Simulation summary

In the lab, ZrS2O8 (Pnma) shows a volume of 11.60 Å³/atom (diffraction). Calculations on α-ZrS₂O₈ with r2SCAN meta-GGA yield a volume of 11.8 A^3/atom.
As measured, TeO2 (P212121) has a volume of 15.23 Å³/atom (diffraction). Calculations on TeO₂ (P2₁2₁2₁, No. 19) with HSEsol yield a volume of 15.3 A^3/atom.